Computed values

## Ca2BiVO6 (Cmc21)
r2SCAN meta-GGA results
mean atomic volume: 14.7 Å³ per atom

## TeCl3F3 (No. 146)
r2SCAN+D4 results
mean atomic volume: 23.9 Å³ per atom

## CdHg2Se (No. 123)
r2SCAN+rVV10 results
mean atomic volume: 24.9 Å³ per atom

## Ga3Er5 (No. 193)
r2SCAN meta-GGA results
mean atomic volume: 25.1 Å³ per atom
lab value: volume = 24.96 Å³/atom (diffraction)

## AgTe3 (No. 229)
r2SCAN+rVV10 results
mean atomic volume: 28.0 Å³ per atom
lab value: AgTe3 (R3m): volume = 28.44 Å³/atom (diffraction)

## InAuO2 (No. 166)
vdW-DF-cx results
mean atomic volume: 14.7 Å³ per atom

## Ni2YLiAs2 (No. 164)
r2SCAN meta-GGA results
mean atomic volume: 15.2 Å³ per atom

## ScLiB2C2 (No. 36)
r2SCAN meta-GGA results
mean atomic volume: 8.4 Å³ per atom

## zinc phosphorus triselenide (No. 12)
HSE06+D3 results
mean atomic volume: 21.8 Å³ per atom

## InAgTe (No. 62)
r2SCAN meta-GGA results
mean atomic volume: 27.9 Å³ per atom

## CdBi2S4 (No. 227)
r2SCAN meta-GGA results
mean atomic volume: 27.0 Å³ per atom

## Li2B2F4H4 (No. 81)
r2SCAN meta-GGA results
mean atomic volume: 10.7 Å³ per atom

## Zn3Cd8Hg6La2 (No. 166), no spin
r2SCAN meta-GGA results
mean atomic volume: 21.9 Å³ per atom

## Al16Cu7 (No. 225)
r2SCAN meta-GGA results
mean atomic volume: 16.2 Å³ per atom

## CuSi3P4 (No. 25)
r2SCAN meta-GGA results
mean atomic volume: 17.9 Å³ per atom

## Rh3Te4 (C2/m)
r2SCAN meta-GGA results
mean atomic volume: 22.2 Å³ per atom